First-principles data

## LiMgSCl [P4/nmm]
r2SCAN results
average volume per atom: 17 A^3/atom

## ordered ZnTe0.25S0.75 [P-43m]
r2SCAN results
magnetization M: 0.0 μB per atom

## Ru1 Te2 [Pa-3]
HSE06 results
computed electronic band gap: 0.7 eV
observed: band gap = 0.39 eV (single crystal, optical absorption)

## YHTe [P-6m2], temperature: 300, carriers: holes, doping: 19
AMSET in r2SCAN with spin-orbit coupling results
hole mobility at 300 K (AMSET): 350 cm²/(V s)
AMSET-predicted Seebeck coefficient α at n_h = 10¹⁹ cm⁻³ and T = 300 K: 150 uV/K
AMSET power factor S²σ at optimal hole doping at 300 K: 9.4 μW/(cm K²)

## LaBN [Cmcm]
r2SCAN results
D_calc: 6.30 g/cm3
DOS at E_F: 0.279 per eV per atom

## C1 Mg1 N2 [R-3m]
G0W0 with the Bethe-Salpeter equation (from r2SCAN) results
lowest direct exciton energy (G0W0+BSE): 6.15 eV
computed E_b of the optical-gap exciton: 1.10 eV

## RbTaCl6 [F-43m]
HSE06 results
computed minimum direct band gap: 3.86 eV

## Ca1 Hg1 O2 [R-3m]
an independent-particle absorption spectrum (r2SCAN+rVV10, shifted to HSE06's gap) results
high-frequency dielectric constant ε_∞ in the independent-particle approximation: 4.06
constringence: 23.3
polarization anisotropy of the absorption onset: 0.00 eV
computed energy of the absorption threshold above the fundamental gap: 0.66 eV